We ran AM05 on C16 Al₂Cu and found that its calculated band gap is 0.0 eV. Experiment gives it a band gap of 0 eV (Al2Cu type, a metal, no gap).
We ran PET-MAD-S 1.6 (machine-learned potential) on ScAlN2 (C2/m) and found that its average volume per atom is 10 Å3/atom.
When WMoCo₈Al₂ (P3m1, #156) is calculated with HSE06 hybrid DFT, the average DOS within approximately ±0.4 eV of the Fermi level is 0.379 states/eV per atom, the degree of spin polarisation around EF is -8.24 % and the highest spin magnetic moment among all atomic sites is 2.035 μ_B.
We ran DFT (PBEsol) on Na₂AgTlF₆ (R3, #146) (remark: doubtful) and found that its harmonic mean of the directional hole effective masses is 5.225 mₑ.
We ran DFT (PBEsol) on CePtPO (P4/nmm, #129) (pressure: 4 GPa) and found that its calculated band gap is 0.0 eV.
We ran LAK on Ge₃Si₂C (P3m1, #156) (+2% equibiaxial strain in (101̄0)) and found that its average DOS within approximately ±0.4 eV of the Fermi level is 0.080 states/eV per atom.
We ran r2SCAN+rVV10 on C₈H₄N₂S₂ (P2₁/c, #14) (pressure: 4 GPa) (remark: doubtful) and found that its electron band mass is 3.53 mₑ.
We ran DFT (PBEsol) on rock-salt GaTe (Fm-3m) (+1% uniaxial strain along [110]) and found that its average volume per atom is 24 Å3/atom. Measurements on unstrained GaTe (C2/m) find a volume of 29.94 Å³/atom (diffraction).
We ran SevenNet-l3i5 (machine-learned potential) on VZnCd₂In₃ (C2/m, #12) and found that its bulk modulus K is 44 GPa.
We ran optB88-vdW on PbSn₄ZnSe₆ (P2/m, #10) and found that its average DOS within approximately ±0.4 eV of the Fermi level is 0.081 states/eV per atom.
When MgPtAu6 (I4/mmm) is calculated with MACE-MPA-0 (machine-learned potential) (remark: without LO-TO splitting), the top zone-centre optical mode is 228 cm-1.
When KCdFBrCl (P1, #1) is calculated with PET-MAD-S 1.6 (machine-learned potential), the isotropic aggregate VS is 1.192 km s⁻¹ and the Debye temperature from elastic constants is 133.2 K.
We ran r2SCAN meta-GGA on inverse spinel Mg₂TiO₄ (Imma, #74) (+3% equibiaxial strain in (010)) and found that its electron band mass is 1.38 mₑ.
When HoFe₃B₂ (P6/mmm, #191) is calculated with LDA+U (remark: doubtful: the cell isn't fully relaxed), the average DOS within approximately ±0.2 eV of the Fermi level is 0.984 states/eV per atom, the degree of spin polarisation around EF is -37.42 % and the highest spin magnetic moment among all atomic sites is 3.928 μ_B.
When AgSbO₂ (Pma2, #28) is calculated with rev-vdW-DF2, the length of lattice vector a is 4.338 Å, the b is 5.646 Å, the c-axis lattice parameter is 5.140 Å, the mass per unit volume is 6.902 g/cc and the average nearest-neighbour interatomic distance is 2.062 Å.
When YSCl (Pmmn) is calculated with HSE06+D3, the length of lattice vector a is 3.995 Å, the b is 5.334 Å, the c-axis lattice parameter is 7.683 Å, the mass per unit volume is 3.173 g/cc and the average nearest-neighbour interatomic distance is 2.672 Å.
When Sn2In2Te5 (P3m1) (P3m1 order with 21% unlike pairs) is calculated with rMS-RPBEl (remark: doubtful: it includes the strain energy of another functional's geometry), the formation enthalpy is -0.2 eV/atom.
We ran MACE-MPA-0 (machine-learned potential) on MnFeCo₃Ni₃ (Cccm, #66) (+1% equibiaxial strain in (001)) and found that its average volume per atom is 11 Å3/atom.
When LiAs3O8 (C2/m) is calculated with DFT (PBEsol), the average volume per atom is 12 Å3/atom.
When C₆H₅NO₃ (P2₁/m, #11) (pressure: 2 GPa) is calculated with PET-OMAD-S+D3(BJ) (machine-learned potential), the average volume per atom is 9 Å3/atom. In the lab, C6H5NO3 (P21/m) at ambient pressure shows a volume of 9.91 Å³/atom (125 K, diffraction).
When CsMg₂Ca₂As₃ (Pmmm, #47) is calculated with HSE06 hybrid DFT, the calculated band gap is 1.3 eV.
When NiVO₄ (P2/c, #13) is calculated with mBEEF, the magnetic moment is 0.2 μB/atom.
We ran DFT-LDA on VCd3 (Pm-3m) (-1.5% uniaxial strain along [110]) (remark: not the ground state; doubtful: the cells may be in different spin or electronic states, so their differences needn't come from the stated change) and found that its average DOS within approximately ±0.2 eV of the Fermi level is 0.752 states/eV per atom, its average band velocity magnitude at EF is 2.701 10⁵ m/s and its highest spin magnetic moment among all atomic sites is 0.000 μ_B.
We ran r2SCAN meta-GGA on Hf₆Sn₂As (P6̄2m, #189) and found that its formation enthalpy is -0.6 eV/atom.